Computed values

LDA predicts that rhombohedral RhCo3Pt (R3m) ((0001) in-plane biaxial strain of +1.6%, no out-of-plane cell relaxation) has a DOS within ~0.2 eV of E_F of 1.383 states/eV per atom, a spin polarization near E_F of -28.27 % and a max. atomic spin moment m_s of 1.712 μ_B.

r2SCAN predicts that iron(III) vanadate-II (remark: not the ground state) has a max. atomic spin moment m_s of 4.127 μ_B. As measured, FeVO4 (P-1) has an ordered moment of 4.51 μB (for Fe, the largest of three sites, along the ellipse's major axis, at 2 K, by neutron diffraction).

PBE gives monoclinic Tl2ZnBr4 (P21) a lowest zone-center optical phonon frequency (negative if imaginary) of 23.65 cm^-1.

LDA gives hexagonal europium digermanide (P6/mmm) ((0001) biaxial strain, ε = +2%) a total magnetic moment per atom of 2.28 Bohr magnetons per atom.

PBEsol predicts that orthorhombic GeTeO4 (Cmmm) (at 5 GPa) has a harmonic mean of the directional hole effective masses of 0.563 m0.

PET-OMat-S (machine-learned potential) predicts that hexagonal La8Te (P-62m) ((11-20) in-plane biaxial strain of +4.5%, no out-of-plane cell relaxation) has a strain energy of 24.97 meV per atom and a mean in-plane normal stress in the tension-positive convention of 2.292 GPa.

PET-OMat-S (machine-learned potential) gives monoclinic PtNiGeSi (Pm) a compression modulus of 151 GPa.

LDA gives PbGeO2 (Cm) (at 1 GPa) an average volume per atom of 15.7 Å3/atom.

r2SCAN predicts that orthorhombic lanthanum aluminum oxide (Imma) ((001) biaxial strain, ε = +1.2%) has a m_e* of 0.63 m0.

rev-vdW-DF2 predicts that B2NSb (P-6m2) has a formation energy from the elements of 1.59 eV atom⁻¹.

r2SCAN predicts that cubic titanium(III) phosphide (Fm-3m) (NaCl-type starting structure) (remark: doubtful: it includes the strain energy of another functional's geometry) has a formation energy from the elements of -1.21 eV atom⁻¹. When TiP (hexagonal, P63/mmc) is measured, the formation enthalpy is -283 kJ/mol (298 K).

PBE gives tetragonal Fe2Co3Pt3 (P-4m2) ((001) biaxial strain, ε = -1.6%) a total magnetic moment per atom of 1.53 Bohr magnetons per atom.

PET-OMat-S (machine-learned potential) predicts that hexagonal La3In (P63/mmc) ((10-10) biaxial strain, ε = -2.4%) has a strain energy of 6.235 meV per atom and a mean in-plane normal stress in the tension-positive convention of -1.393 GPa.

MACE-MPA-0 (machine-learned potential) predicts that LiCuVO4 (Imma) has an average volume per atom of 10.8 Å3/atom. As measured, it has a volume of 10.26 Å³/atom (diffraction).

PBEsol predicts that a 2D slab of WMoSe3Te (remark: doubtful) has an E_vac − E_VBM of 5.33 eV.

PBEsol gives tetragonal YGaN2 (P-4m2) (remark: without LO-TO splitting) a maximum zone-center phonon frequency (no LO-TO splitting) of 601 cm^-1.

PBE predicts that cubic B4SbP3 (P-43m) has a calculated band-gap energy of 0.92 eV.

spline MEAM (force field) gives R8 Si (R-3) (remark: doubtful: this method may have relaxed the cell to another structure than the given one) a lowest zone-center optical phonon frequency (negative if imaginary) of 281.9 cm^-1.

LDA gives orthorhombic AgAu2 (Immm) a DOS within ~0.2 eV of E_F of 0.250 states/eV per atom and a mean carrier speed at the Fermi energy of 12.68 10⁵ m/s.

r2SCAN predicts that rhombohedral rhenium(VI) chloride (R-3) (at 2 GPa) has a DOS within ~0.2 eV of E_F of 0.449 states/eV per atom, a spin polarization near E_F of 99.71 % and a max. atomic spin moment m_s of 0.937 μ_B.

PBEsol gives MgO (Fm-3m) an average volume per atom of 9.3 Å3/atom. As measured, MgO (Fm-3m) has a volume of 9.35 Å³/atom (300 K, diffraction).

PET-MAD-S 1.6 (machine-learned potential) gives cuprite dicopper oxide an average volume per atom of 12.7 Å3/atom. In experiments on it, the volume is 12.96 Å³/atom (diffraction).

PBE predicts that wurtzite indium mononitride (P63mc) has a lattice parameter a of 3.583 angstrom, a c of 5.791 angstrom, a crystallographic density D_x of 6.646 g cm⁻³, a mean NN distance of 2.184 angstrom and a minimum pair distance r_min around In sites of 2.184 angstrom. When it is measured, a = 3.538, c = 5.704 Å (wurtzite, 295 K, synchrotron powder XRD) and the density is 6810 kg/m³ (wurtzite, 300 K).

SevenNet-l3i5 (machine-learned potential) predicts that trigonal Ba3SrTa2O9 (P-3m1) ((11-20) biaxial strain, ε = +2%) has a strain energy of 6.171 meV per atom and a mean in-plane normal stress in the tension-positive convention of 3.019 GPa.

PBEsol gives tetragonal La2S2Te (I4/mmm) (at 2 GPa) (remark: doubtful) a direction-averaged optical dielectric constant of 9.910 and a long-wavelength index of refraction (isotropic average) of 3.148.

PET-OMat-S (machine-learned potential) gives trigonal Cd2SSe (P3m1) ((10-10) biaxial strain, ε = +0.8%) a strain energy of 0.788 meV per atom and a mean in-plane normal stress in the tension-positive convention of 0.565 GPa.

rev-vdW-DF2 predicts that trigonal CdGeSb2Se5 (P3m1) ((0001) biaxial strain, ε = +1%) has a lattice parameter a of 4.101 angstrom, a c of 15.76 angstrom, a crystallographic density D_x of 5.955 g cm⁻³, a mean NN distance of 2.829 angstrom, a shortest Cd–neighbor distance in the first coordination shell of 2.843 angstrom and a maximum first-shell bond length around cadmium of 2.857 angstrom.

PBE+D3(BJ) predicts that rhombohedral antimony tritelluride (R-3m) ((0001) biaxial strain, ε = +1%) (remark: without LO-TO splitting) has a maximum zone-center phonon frequency (no LO-TO splitting) of 165 cm^-1. In experiments on unstrained Sb2Te3 (R-3m), the highest zone-centre phonon is 166.4 cm⁻¹ (Raman).

PET-OMAD-S (machine-learned potential) gives cubic InB3P4 (P-43m) a compression modulus of 125 GPa.

LDA gives bcc vanadium metal a DOS within ~0.2 eV of E_F of 1.776 states/eV per atom, a mean carrier speed at the Fermi energy of 3.952 10⁵ m/s, a free-carrier plasma energy averaged over all directions of 8.170 eV and a direction-averaged ρλ of 3.469 10⁻¹⁶ Ω m². In the lab, it shows a plasma energy of 5.29 eV (from infrared Drude fit, optical).

HSE06 gives monoclinic Ga6N5P (Cm) a calculated band-gap energy of 0.72 eV.

PW91 gives NbCr3C4 (C2/m) (no spin) a calculated band-gap energy of 0.00 eV.